Calculated properties

Mn4S3Te in Cm was studied in HSE06 (remark: not the ground state), where its net magnetic moment μ equals 2.5 Bohr magnetons per atom.

Al4NP2As in R3m, rhombohedral (on the lattice of Ga4NP2As) was studied in GFN1-xTB (tight binding), where its lowest zone-center optical phonon frequency (negative if imaginary) equals 55.00 cm^-1.

NbMoCN in R3m, rhombohedral was studied in PET-OMat-S (machine-learned potential), where its formation enthalpy equals -0.4 eV atom⁻¹.

Si2Sb2Te5Se in P1, triclinic was studied in r2SCAN+D3(BJ), where its crystallographic density Dx equals 5.371 g cm⁻³, its mean nearest-neighbour distance equals 2.542 Å, its lattice parameter along the a axis equals 7.104 Å, its lattice parameter b equals 7.118 Å, its cell length c equals 8.233 Å and its nearest-neighbor distance averaged over Te atoms equals 2.522 Å.

Within WC, CrMo3Ru2 in R-3m, rhombohedral (remark: doubtful: it includes the strain energy of another functional's geometry) is found to have a ΔE_mix vs. Fd-3m Cr2Ru and Fd-3m Mo2Ru of 19.18 meV/atom.

Within r2SCAN, Zn2HfO4 in Fd-3m, cubic is found to have a mean atomic volume of 12 Å³ per atom.

Within optB88-vdW, Ag3In3Te5Se in Cm, monoclinic is found to have a DOS within ~0.4 eV of EF of 0.467 states/eV per atom.

CaAg2 in Imma, orthorhombic (+3% biaxial strain in the (010) plane) was studied in r2SCAN+D3(BJ)-ATM, where its mean atomic volume equals 23 Å³ per atom. In experiments on unstrained CaAg2 (Imma), the volume is 23.05 Å³/atom (diffraction).

Within optB88-vdW, HgCu4 in I4/m, tetragonal (-1% uniaxial strain along [110]) is found to have a calculated band gap of 0.0 eV.

pyrite-type PtAs2 was studied in LDA, where its formation enthalpy equals -0.6 eV atom⁻¹. When it is measured, the formation enthalpy is -176 kJ/mol (give or take 0.051, at 298 K, from decomposition pressures by torsion effusion).

Within PBEsol+SOC, MoCoRh5Ga in Pmmm, orthorhombic is found to have a DOS within ~0.4 eV of EF of 0.885 states/eV per atom.

Within r2SCAN, CuInGeS4 in I-4, tetragonal (+3% biaxial strain in the (100) plane, other dimensions held) is found to have an ε(0) of 10.

Within HSE12s, Sc2Pd2ZnAu in Amm2, orthorhombic is found to have a calculated band gap of 0.0 eV.

Within r2SCAN-L, Ag2Rh5 in I4/mmm, tetragonal (+3% uniaxial strain along [001], other dimensions held) is found to have a DOS within ~0.2 eV of EF of 1.212 states/eV per atom.

AlMo5 in Cmmm, orthorhombic was studied in SevenNet-l3i5 (machine-learned potential), where its bulk modulus B equals 241 GPa.

YIr4In in F-43m was studied in r2SCAN+rVV10, where its DOS within ~0.2 eV of EF equals 0.965 states/eV per atom.

Within HSEsol, LiCuGa2Se3S in P1, triclinic is found to have a calculated band gap of 2.4 eV.

Within LDA, Cs3RbAs4H4 in P1, triclinic is found to have a mean atomic volume of 25 Å³ per atom.

SnSi3 in Pmmn (-0.75% biaxial strain in the (010) plane) was studied in r2SCAN, where its lowest zone-center optical phonon frequency (negative if imaginary) equals 74.78 cm^-1.

Within r2SCAN, Au2HgSiTe4 in I-42m, tetragonal (remark: without LO-TO splitting) is found to have a highest optical phonon frequency at Γ of 326 cm^-1.

Within PET-OMAD-S (machine-learned potential), ordered YP0.25Sb0.75 in Cmmm, orthorhombic is found to have a mean atomic volume of 27 Å³ per atom.

Within rigid-ion Morse (force field), Mg2ZnO3 in I4/mmm, tetragonal (+2.4% uniaxial strain along [110]) is found to have a ΔE vs. the undeformed cell of 3.612 meV/atom and a stress along the uniaxial loading direction (positive for tension) of 4.916 GPa.

Mg3N2 in R-3c, rhombohedral (-0.5% uniaxial strain along [0001]) was studied in PBEsol, where its ΔE vs. the undeformed cell equals 0.180 meV/atom and its stress along the uniaxial loading direction (positive for tension) equals -0.874 GPa.

Within mTASK, MoAgNi2 in Pmm2 (on the lattice of MoRuNi2) is found to have a calculated band gap of 0.0 eV.